With DFT (r2SCAN), we obtain for HfRuTe [F-43m] a calculated electronic band gap of 0.5 eV.
In the lab, GeS (Pnma) shows a band gap of 1.59 eV (single crystal, room-temperature absorption). With hybrid DFT (HSE06), we obtain for orthorhombic GeS [Pnma] a calculated electronic band gap of 1.7 eV.